{"formula": "ordered Mg0.5Zn0.5O", "sg": "P4/mmm", "xc": "rigid-ion Morse (force field)", "lowest zone-center optical phonon frequency (negative if imaginary) [cm⁻¹]": 202.3}
{"formula": "ZrTi2NbN4", "sg": "P2/m", "xc": "DFT (r2SCAN)", "computed band-gap energy [eV]": 0.00}
{"formula": "HfVTi2O8", "sg": "Cmm2", "case": "+1% biaxial strain in the (100) plane", "xc": "LAK", "computed band-gap energy [eV]": 0.64}
{"formula": "L12 MgAg3", "case": "+0.5% biaxial strain in the (001) plane", "xc": "DFT-LDA", "computed band-gap energy [eV]": 0.00}
{"formula": "WGeSiO6", "sg": "P2", "case": "+2% biaxial strain in the (001) plane, other dimensions held", "xc": "PET-MAD-S 1.6 (machine-learned potential)", "strain energy per atom [meV/atom]": 7.905, "mean biaxial stress (tension positive) [GPa]": 3.899}
{"formula": "CoNi2Ru", "sg": "Cmmm", "xc": "MACE-MPA-0 (machine-learned potential)", "heat of formation [eV atom⁻¹]": 0.14}
{"formula": "FeCoMnNi", "sg": "Pmmm", "case": "-1% uniaxial strain along [100]", "xc": "DFT (PBEsol)", "d_max from Co to its first coordination shell [Å]": 2.459, "average lateral strain [%]": 0.355}
{"formula": "Sc2GaN3", "sg": "I4/mmm", "xc": "SevenNet-l3i5 (machine-learned potential)", "cell volume per atom [Å³/atom]": 11.1}
{"formula": "HfSi", "sg": "P6_3/mmc", "xc": "SCAN", "computed band-gap energy [eV]": 0.00}
{"formula": "Ge2Si", "sg": "C2/m", "xc": "DFT (PBE)", "cell volume per atom [Å³/atom]": 22.7}
{"formula": "ScNbVMo", "sg": "Pm", "case": "+1.5% uniaxial strain along [100]", "xc": "PET-OMAD-S (machine-learned potential)", "cell volume per atom [Å³/atom]": 16.5}
{"formula": "epsilon-FeSi", "sg": "P213", "case": "at 2 GPa", "lab value": "FeSi (cubic, P213) at ambient pressure: band gap = 0.06 eV (approximate, below 100 K; gap closes at higher temperature)", "xc": "hybrid DFT (HSE06)", "remark": "doubtful: the step to a band edge, which was taken from another method's bands, may not hold here", "computed band-gap energy [eV]": 1.41}
{"formula": "Sn2Si3Ge4C", "sg": "P3m1", "case": "at 2 GPa", "xc": "DFT (PBEsol)", "computed band-gap energy [eV]": 0.00}
{"formula": "InAlO3", "sg": "R3c", "case": "-1% uniaxial strain along [1-100]", "xc": "SevenNet-0 (machine-learned potential)", "cell volume per atom [Å³/atom]": 10.5}
{"formula": "SrPbHf2O6", "sg": "P4/mmm", "xc": "SCAN", "cell volume per atom [Å³/atom]": 13.7}
{"formula": "ordered Cd0.5Zn0.5WO4", "sg": "P2", "case": "+0.8% biaxial strain in the (100) plane", "xc": "DFT (PBEsol)", "unit-cell edge length a [Å]": 4.786, "b lattice parameter [Å]": 5.873, "cell parameter along the c axis [Å]": 5.026, "crystal density [g/cm³]": 7.917, "mean distance to the closest neighbouring atom [Å]": 1.887, "shortest Cd–X distance (X in the first shell) [Å]": 2.192}
{"formula": "Sr2SnRuO6", "sg": "I4/m", "xc": "DFT (PBEsol)", "cell volume per atom [Å³/atom]": 12.6}
{"formula": "chalcopyrite CuInS2", "sg": "I-42d", "lab value": "band gap = 1.5 eV (tetragonal, direct)", "xc": "WC", "computed minimum direct energy gap [eV]": 0.157}
{"formula": "Au2H2PCl", "sg": "Pm", "xc": "PBE+D3(BJ)", "cell volume per atom [Å³/atom]": 18.3}
{"formula": "AlTaO4", "sg": "Cmc2_1", "case": "on the lattice of ScTaO4", "xc": "DFT (PBE)", "mean distance to the closest neighbouring atom [Å]": 1.862, "mean bond length between the Al site and its 7 nearest neighbours [Å]": 2.289}
{"formula": "α-KHF2", "sg": "I4/mcm", "case": "+1.5% uniaxial strain along [110], other dimensions held", "xc": "DFT (PBEsol)", "static relative permittivity": 6.3}
{"formula": "4H-ZnS", "sg": "P6_3mc", "case": "-4.5% biaxial strain in the (0001) plane", "lab value": "unstrained ZnS (cubic, F-43m): refractive index = 2.4 (at 632 nm, 298 K); unstrained ZnS (phase not stated): electronic permittivity = 5.13 (single crystal, square of refractive index extrapolated to long wavelength, prism refraction)", "xc": "DFT (PBE)", "lowest zone-center optical phonon frequency (negative if imaginary) [cm⁻¹]": 51.47, "one-third of the trace of the high-frequency dielectric tensor": 5.954, "zero-frequency electronic refractive index (directional average)": 2.440}
{"formula": "ZnV2O6", "sg": "C2", "case": "at 20 GPa", "lab value": "ZnV2O6 (C2) at ambient pressure: volume = 11.07 Å³/atom (diffraction)", "xc": "DFT (r2SCAN)", "cell volume per atom [Å³/atom]": 9.6}
{"formula": "Pd3Pb2S2", "sg": "R-3m", "xc": "DFT (PBE)", "remark": "doubtful: it includes the strain energy of another functional's geometry", "heat of formation [eV atom⁻¹]": -0.40}